When Ti2CoSb (space group P21/m) is calculated with r2SCAN+rVV10, the cell volume per atom is 17 Å^3/atom.

When Sn2Ge2SPoTe2 (space group Cmm2) (2 + 2 superlattice) is calculated with DFT (PBEsol), the cell volume per atom is 28 Å^3/atom.

When Na2GeO3 (Cmc21) is measured, the volume is 13.78 Å³/atom (diffraction). When Na2GeO3 (space group Cmc21) is calculated with r2SCAN meta-GGA, the cell volume per atom is 14 Å^3/atom.

We ran r2SCAN meta-GGA on TiNi2SiGe (space group P4/mmm) ((2+2) SL) and found that its cell volume per atom is 13 Å^3/atom.

When Y2Ni2Cu2ZnCd (space group Pm) ((1+1) SL) is calculated with r2SCAN meta-GGA, the cell volume per atom is 18 Å^3/atom.

We ran PET-MAD-S 1.6 (machine-learned potential) on SnGeSi6 (space group P2221) (2 + 2 superlattice) and found that its cell volume per atom is 22 Å^3/atom.

We ran TPSS on MgTaPtAu (space group P4mm) (3 + 3 superlattice) and found that its cell volume per atom is 17 Å^3/atom.

We ran r2SCAN meta-GGA on Hf2Ta2InGa (space group P2/m) ((1+1) SL) and found that its cell volume per atom is 19 Å^3/atom.

When CaBi2O4 (space group C2/m) is calculated with DFT-LDA, the cell volume per atom is 16 Å^3/atom.

We ran MACE-MPA-0 (machine-learned potential) on VPdPt4 (space group C2/m) and found that its cell volume per atom is 15 Å^3/atom.

We ran DFT (PBEsol) on BaPtSnGe2 (space group I4mm) and found that its cell volume per atom is 23 Å^3/atom.

We ran PET-MAD-S 1.6 (machine-learned potential) on Sr2CdNBi (space group P4/mmm) and found that its cell volume per atom is 25 Å^3/atom.